With TPSS, we obtain for C14 Laves phase Fe2Nb (P63/mmc, no. 194) a net magnetic moment of 0.67 μB/atom.
Calculations on CaO3Ti (R3m, no. 160) with WC yield a mean electron effective mass of 1.09 m_e.
Calculations on BiGeSb3Se7 (P3m1, no. 156) with r2SCAN yield a mean electron effective mass of 0.16 m_e.
With PBE+U, we obtain for Sr3FeMoO7 (I4mm) a largest spin moment on one atom of 4.200 μB.
Calculations on BaO6PbSnTi (F-43m, no. 216) (uniaxial [001] strain of +1.2%) with PET-OMAD-S (machine-learned potential) yield an energy relative to the unstrained cell of 1.276 meV/atom and a uniaxial stress, positive in tension of 2.579 GPa.
Calculations on AlO3Y (R-3, no. 148) (ε_biax = +0.5% in the (0001) plane) with PBEsol yield a strain normal to the (0001) plane of -0.372 %.
Calculations on As2CdSi (R3m, no. 160) (ε_biax = -1.2% in the (0001) plane) with SCAN yield a density of states within about 0.2 eV of the Fermi level of 0.269 states/eV per atom.
With PBEsol, we obtain for FH3Na4 (P4/mmm, no. 123) a lattice constant a of 3.352 Å, a lattice constant c of 9.480 Å, a density of 1.778 g/cm³, a mean distance to the nearest neighbour of 2.349 Å, a shortest distance from H to its first shell of neighbours of 2.350 Å and a longest distance from H to its first shell of neighbours of 2.407 Å.
Experimentally, unstrained BN (F-43m) has a volume of 5.91 Å³/atom (diffraction). Calculations on w-BN (P63mc, no. 186) (ε_biax = -2.4% in the (0001) plane) with revPBE+D3 yield a volume of 5.7 Å³/atom.
Calculations on Sr2TiSnO6 (I4/m) (-4.5% biaxial strain in the (100) plane) with rigid-ion Morse (force field) (remark: doubtful) yield an energy relative to the unstrained cell of 58.65 meV/atom and a mean in-plane stress, positive in tension of -17.58 GPa.
With PBE, we obtain for CGeSn2Ti4 (Pm, no. 6) a formation energy of -0.06 eV/atom.
Calculations on Br6CuNa2Pb (Fm-3m, no. 225) with PET-OMat-S (machine-learned potential) (remark: without LO-TO splitting) yield a highest zone-center phonon frequency of 177 cm-1.